Computed values

rock-salt EuSe
functional: AM05
remark: without LO-TO splitting
top optical phonon: 147 cm-1
expt.: zone-centre TO phonon 134 cm⁻¹ (cubic, 2 K, IR measurement)

cubic NiO
functional: rVV10
remark: without LO-TO splitting
top optical phonon: 336 cm-1
expt.: highest zone-centre phonon 399 cm⁻¹ (at room temperature, by infrared reflectivity, on a single crystal)

ilmenite MgTiO$_{3}$
functional: BLYP
remark: without LO-TO splitting
top optical phonon: 681 cm-1
expt.: highest zone-centre phonon 714 cm⁻¹ (powder, 293 K, Raman spectroscopy)

chalcopyrite CuInS$_{2}$ (I$\bar{4}$2d)
functional: rVV10
remark: without LO-TO splitting
top optical phonon: 299 cm-1
expt.: highest zone-centre phonon 328 cm⁻¹ (infrared spectroscopy)